First-principles data

crystal  space group  case  theory  volume [Å³ per atom]  observed
half-Heusler NbCoSb  -  +2.4% isotropic strain within the (001) plane  r2SCAN meta-GGA  18  -
half-Heusler MgAuSn  F4̄3m, cubic  -  MS2  22  volume 21.95 Å³/atom (diffraction)
rhombohedral Co₂PF  R3̄m, rhombohedral  at 6 gigapascals  DFT-LDA  10  -
trigonal Cd₂SSe  P3m1, trigonal  -  PET-MAD-S 1.6 (machine-learned potential)  27  -
B6N5P  R3  -1.2% biaxial strain in the (0001) plane  DFT (PBEsol)  7  -
orthorhombic BaCa₂Ti₃O₉  Cmmm, orthorhombic  at 1.5 gigapascals  r2SCAN meta-GGA  12  -
vanadium dioxide(R)  -  ferromagnetic (101) sheets with alternating magnetization  DFT (PBE)  10  VO2 (P42/mnm): volume 9.77 Å³/atom (diffraction)
trigonal LaAl₂ScO₆  P3m1, trigonal  -  WC  11  -